First-principles data

formula, space group, case, functional, volume [Å³ per atom], experiment
InAl4N2P3, R3m, +3% biaxial strain in the (10-10) plane, HSE06, 18, -
Pd4SnBi, F-43m, -, rev-vdW-DF2, 19, -
zinc-blende MgSe, F-43m, -, PBEsol+D3, 26, -
monoclinic Cu2SiS3, Cc, (001) in-plane biaxial strain of +1.5%, CHGNet 0.3.0 (machine-learned potential), 18, -
Ga2SbS4, I4/m, (001) in-plane biaxial strain of +1.6%, PBEsol, 23, -
HfTiN2, Pmmn, -, PBEsol, 10, -
Zr3Co6Al2In, Immm, -, r²SCAN+rVV10, 14, -
Hf3Si2, P4/mbm, -0.5% biaxial strain in the (001) plane, r2SCAN, 18, -
HfZr3N, Pm-3m, -, MACE-MPA-0 (machine-learned potential), 19, -
MgScCo3Ni, R3m, -, PBEsol, 13, -
ScInN2, P4/nmm, -, PBEsol, 12, -
Be2Zr, P6/mmm, -, HISS, 14, -
YPtAuAg, I-4m2, +0.5% [001] uniaxial strain, LDA, 18, -
CMo2, P-3m1, (10-10) in-plane biaxial strain of +1.5%, AM05, 12, -
zinc-blende BP, -, (111) in-plane biaxial strain of -3.6%, SOGGA, 11, unstrained BP (F-43m): volume = 11.77 Å³/atom (diffraction)
Sn2Zn4SeTe5, P3m1, -, r2SCAN, 25, -
RuGe, Pm-3m, -, r²SCAN+D3(BJ), 13, -
Mg2CdZnO4, P-4m2, (001) in-plane biaxial strain of +3%, PBEsol, 13, -
BaSi2, P6/mmm, -, MS0, 25, volume = 26.87 Å³/atom (diffraction)
Na2HOCl, P2_1/m, -, r²SCAN+D3(BJ), 15, -
PbCd5S6, R3, -, PBEsol+D3(BJ), 26, -
SiO2, P6322, -, r2SCAN, 16, SiO2 (P3221): volume = 12.57 Å³/atom (diffraction)
BaSrCl2Br2, P4mm, -, r2SCAN, 33, -
Ga3Al2BP6, P3m1, -, r2SCAN, 19, -